DFT results

Q: What does MACE-MPA-0 (machine-learned potential) give for FeMn2Pd2Ni3 (P2/m) (remark: not the ground state)?
A: The average volume per atom is 13.1 Å³/atom.

Task: estimate the r²SCAN result for antimony replacing palladium (Sb<sub>Pd</sub>) in pyrite-type PdF<sub>2</sub> (1 in 8).
Answer: energy of substitution -3.17 eV

Q: What does HSE give for Mn<sub>8</sub>NbHf<sub>3</sub> (P3m1)?
A: The mean density of states in a window of roughly ±0.4 eV centred on E<sub>F</sub> is 0.340 states/eV per atom, the DOS spin polarization near E<sub>F</sub> is 3.16 % and the largest single-site spin moment (m<sub>max</sub>) is 3.324 μ_B.

Q: What does optPBE-vdW give for a neutral scandium vacancy defect (Vac<sub>Sc</sub>) (site 2 of 2) in Al<sub>2</sub>ScN<sub>3</sub> (P3m1) (48-atom cell) (remark: doubtful: the moment doesn't fit the electron count, so bands are partly filled on this k-mesh)?
A: The net μ<sub>spin</sub> per cell is 1.947 μ_B and the largest single-site spin moment (m<sub>max</sub>) is 0.389 μ_B.

Task: estimate the LDA result for gallium replacing indium (Ga<sub>In</sub>) in Bi2Te3-type In<sub>2</sub>Te<sub>3</sub> (1 in 14).
Answer: mean density of states in a window of roughly ±0.4 eV centred on E<sub>F</sub> 0.403 states/eV per atom

Q: What does HSE give for a (1 0 0) slab of NbTi<sub>2</sub>C<sub>2</sub>N (I4mm) (9.2 Å film)?
A: The mean density of states in a window of roughly ±0.2 eV centred on E<sub>F</sub> is 0.261 states/eV per atom.

Task: estimate the HSE result for a (1 0 0) slab of UBN (Cmcm) (7.1 Å film).
Answer: electron work function 3.53 eV

As measured, bulk Cu2SiS3 (Cc) has a band gap of 2.56 eV (powder).
Q: What does HSEsol give for a (0 1 0) slab of monoclinic Cu<sub>2</sub>SiS<sub>3</sub> (16.6 Å film)?
A: The theoretical bandgap is 1.57 eV.

Q: What does r²SCAN give for a (1 1 0) slab of Ir<sub>5</sub>WV<sub>4</sub> (P4/mmm) (7.7 Å film)?
A: The mean nearest-neighbour distance is 2.577 angstrom, the film thickness t from the outermost nuclear positions is 5.750 angstrom and the shortest interatomic distance d<sub>min</sub> is 2.543 angstrom.

Q: What does HSE give for a (0 0 1) slab of Ni<sub>2</sub>Zr<sub>5</sub> (C2/c) (9.3 Å film)?
A: The theoretical bandgap is 0.00 eV.

Q: What does HSE give for a neutral gallium-on-phosphorus antisite defect (Ga<sub>P</sub>) (next to 2 Ga and 2 In) in Ga<sub>2</sub>InP<sub>3</sub> (P2) (24-atom cell, from the pure elements) (remark: doubtful: it includes the strain energy of another functional's geometry)?
A: The E<sub>f</sub> is 2.62 eV.

As measured, undoped ZnTiO3 (R-3) has a band gap of 3.1 eV.
Task: estimate the TPSSh result for Pb substituting for Ti in ilmenite-type ZnTiO3 (R-3) (1 in 8).
Answer: theoretical maximum bandgap in the neighbourhood of the Fermi energy 3.479 eV and theoretical HOMO-LUMO gap 3.479 eV

Q: What does HSE give for a (1 0 1) slab of Cu<sub>7</sub>Ag<sub>3</sub> (P4/mmm) (5.6 Å film) (remark: doubtful)?
A: The electron work function is 4.24 eV.

Task: estimate the optB88-vdW result for TaNbZn2 (P4mm).
Answer: mean density of states in a window of roughly ±0.4 eV centred on E<sub>F</sub> 0.823 states/eV per atom and mixing energy relative to TaZn and NbZn in the P4/nmm structure -0.468 meV/atom

Task: estimate the r²SCAN result for sodium replacing titanium (Na<sub>Ti</sub>) in alpha2-AlTi<sub>3</sub> (1 in 18).
Answer: unit cell dimension a 5.779 angstrom, unit cell dimension c 4.675 angstrom, average of the 12 shortest interatomic distances from the doping site 2.937 angstrom and per-atom volume change ΔV/V<sub>0</sub> 2.060 %

Task: estimate the GGA-PBEsol result for a neutral gallium interstitial (Ga<sub>i</sub>) in GaAu<sub>2</sub>Y<sub>3</sub>Mg<sub>3</sub> (P-62m) (27-atom cell, from the pure elements).
Answer: E<sub>f</sub> 1.13 eV